Computed values

compound, space group, system, method, remark, highest zone-center phonon frequency [cm⁻¹], lab value
tetragonal ZnSc2GeN4, I-4, keeping the ZnSc2SnN4 lattice, HSE06 hybrid DFT, without LO-TO splitting, 648, -
trigonal W3TiC2Si2, P3m1, -, PET-OMat-S (machine-learned potential), without LO-TO splitting, 631, -
orthorhombic Nb2PdSi2, Immm, "+1.5% strain along [100], no Poisson relaxation", HSE06 hybrid DFT, without LO-TO splitting, 482, -
Al2Ga2SbAs3, Pmm2, +1.5% biaxial strain in the (001) plane, DFT-LDA, without LO-TO splitting, 367, -
rhombohedral Cs3TlF4, R3m, -1% isotropic strain within the (0001) plane, HSE06 hybrid DFT, without LO-TO splitting, 200, -
HfPt2Se4Te2, P-3m1, -, rVV10, without LO-TO splitting, 199, -
rhombohedral CsSbCl6, R-3, -, GGA-PBEsol, without LO-TO splitting, 319, -
orthorhombic GaAl4PAs4, Imm2, under 6 GPa, GGA-PBEsol, without LO-TO splitting, 464, -
trigonal HfZr3Pt2N2, P3m1, -, MACE-MPA-0 (machine-learned potential), without LO-TO splitting, 361, -
tetragonal TaNb2Mo2Rh, I4mm, under 16 GPa, r2SCAN meta-GGA, without LO-TO splitting, 285, -
Ir2Si, P-62m, -, GGA-PBEsol, without LO-TO splitting, 450, -
EuC2, I4/mmm, "+3% biaxial strain in the (001) plane, other dimensions held", PET-OMat-S (machine-learned potential), without LO-TO splitting, 1762, "unstrained EuC2 (C2/c): highest zone-centre phonon 1837 cm⁻¹ (powder, Raman)"
monoclinic Zn2HgBiI3, Pm, -, PET-OMAD-S (machine-learned potential), doubtful: it relaxed to a cell whose proportions differ from the given one's by over 8%; without LO-TO splitting, 199, -
tetragonal Cu2InGaSe4, I-4, +2% [110] uniaxial strain, GAM, without LO-TO splitting, 203, -
tetragonal MgNi, P4/mmm, -, r2SCAN meta-GGA, without LO-TO splitting, 293, -
orthorhombic Pt, Cmcm, -, SG4, without LO-TO splitting, 184, -
orthorhombic TiRhSi, Pnma, -, GGA-PBEsol, without LO-TO splitting, 419, -
RuTiAl, I4mm, -, GGA-PBEsol, without LO-TO splitting, 387, -
MgCd2S2Te, P3m1, at 1.5 GPa, r2SCAN meta-GGA, without LO-TO splitting, 311, -
γ-MoC, P-6m2, +2% isotropic strain within the (0001) plane, DFT-LDA, without LO-TO splitting, 600, -
monoclinic Cu2TiSTe2, C2/m, -, PET-OMat-S (machine-learned potential), without LO-TO splitting, 309, -
tetragonal ZnGeN2, I-42d, -, GGA-PBEsol, without LO-TO splitting, 746, "ZnGeN2 (Pna21): highest zone-centre phonon 785.9 cm⁻¹ (single crystal, polarized micro-Raman)"
AlB3N4, P-43m, -3% uniaxial strain along [111], GGA-PBEsol, without LO-TO splitting, 1047, -
trigonal SrBi2S6, P-31m, -1% [1-100] uniaxial strain, r2SCAN meta-GGA, without LO-TO splitting, 302, -